r2SCAN meta-GGA run on NaPdSe (P4/nmm) finished: energy of formation = -0.61 eV/atom
r2SCAN meta-GGA run on Pa₂O₂N (P3̄m1, #164) finished: energy of formation = -2.85 eV/atom
r2SCAN meta-GGA run on Rb₆TlPb₈ (R3̄, #148) finished: energy of formation = -0.27 eV/atom
PBE0 run on LaBiMn2O6 (R3) finished: energy of formation = -2.13 eV/atom
r2SCAN meta-GGA run on LuGa3 (Pm-3m) finished: energy of formation = -0.50 eV/atom; vs measured: formation enthalpy -209 kJ/mol (high-temperature direct synthesis calorimetry)
r2SCAN meta-GGA run on BaSrAl2Si2 (Pmm2) finished: energy of formation = -0.46 eV/atom
r2SCAN meta-GGA run on Ba4Ti3Si3O16 (Cmc21) finished: energy of formation = -3.29 eV/atom
r2SCAN meta-GGA run on KPt2Si2 (I4/mmm) finished: energy of formation = -0.54 eV/atom
r2SCAN+rVV10 run on Cs₂PdClF₃ (Amm2, #38) finished: energy of formation = -2.23 eV/atom
r2SCAN meta-GGA run on YTc₂Si₂ (I4/mmm, #139) finished: energy of formation = -0.66 eV/atom
r2SCAN+rVV10 run on HgInSbTe (R3m, #160) finished: energy of formation = -0.20 eV/atom
r2SCAN+rVV10 run on Ag₂PtBr₆ (P3̄, #147) finished: energy of formation = -0.35 eV/atom; vs measured: Ag2PtBr6 (phase not stated): formation enthalpy -398 kJ/mol (single crystal, 298 K)
r2SCAN meta-GGA run on Li₂GeI₄ (Pnma, #62) finished: energy of formation = -0.89 eV/atom
r2SCAN+D4 run on silver thiocyanate (C2/m, #12) finished: energy of formation = 0.26 eV/atom; vs measured: AgSCN (C2/c): formation enthalpy 0.228 eV/atom (298 K)
r2SCAN meta-GGA run on ordered Rb₀.₇₅Na₀.₂₅Ge (Cmcm, #63) finished: energy of formation = -0.26 eV/atom
r2SCAN meta-GGA run on beta-uranium disilicide (P6/mmm, #191) finished: energy of formation = -0.42 eV/atom; vs measured: USi2 (phase not stated): formation enthalpy -129.8 kJ/mol, or -0.4484 eV/atom (298 K)
r2SCAN meta-GGA run on ScIr₂P₂ (P3̄m1, #164) finished: energy of formation = -1.00 eV/atom
r2SCAN meta-GGA run on KZnInBrCl₃ (Pnma, #62) finished: energy of formation = -1.47 eV/atom
r2SCAN+D4 run on PtHf2Se4S2 (P3m1) finished: energy of formation = -1.27 eV/atom
rev-vdW-DF2 run on HfGeTe (P4/nmm, #129) finished: energy of formation = -0.69 eV/atom
r2SCAN+rVV10 run on Sr2PtGaGe2 (Fmmm) finished: energy of formation = -0.80 eV/atom
r2SCAN+D4 run on chalcopyrite cadmium germanium arsenide finished: energy of formation = -0.14 eV/atom; vs measured: formation enthalpy -64.8 kJ/mol
rev-vdW-DF2 run on Bi₂TeBr (R3̄m, #166) finished: energy of formation = -0.34 eV/atom
r2SCAN+rVV10 run on CsBiSb (C2/m) finished: energy of formation = -0.38 eV/atom
HSE06+D3 run on P₄S (Amm2, #38) finished: energy of formation = -0.05 eV/atom
r2SCAN meta-GGA run on MgPt₂Si (P2₁, #4) finished: energy of formation = -0.79 eV/atom
r2SCAN meta-GGA run on SrNi₂P₂ (P4/mmm, #123) finished: energy of formation = -0.80 eV/atom
GGA-PBE run on KTe₃ (Cmcm, #63) finished: energy of formation = -0.40 eV/atom
r2SCAN meta-GGA run on LiZnIn (Pmma, #51) finished: energy of formation = -0.21 eV/atom
r2SCAN meta-GGA run on Ca₂PdTiO₆ (P2₁/m, #11) finished: energy of formation = -2.55 eV/atom
r2SCAN+rVV10 run on RbWO2F2 (P4/mmm) finished: energy of formation = -2.70 eV/atom
r2SCAN+rVV10 run on cesium tetraiodogallate (I222, #23) finished: energy of formation = -1.02 eV/atom